According to DFT-PBEsol, BAl3Sb4 (space group #160) (at 1.5 GPa) (remark: without LO-TO splitting) has a top optical phonon of 553 cm-1.
At the hybrid DFT (HSE06) level, Ba2In2O5 (space group #123) shows a computed smallest direct gap of 2.311 eV. In experiments on Ba2In2O5 (Ima2), the optical gap is 2.94 eV (at an unstated temperature, by diffuse reflectance spectroscopy, on a polycrystal).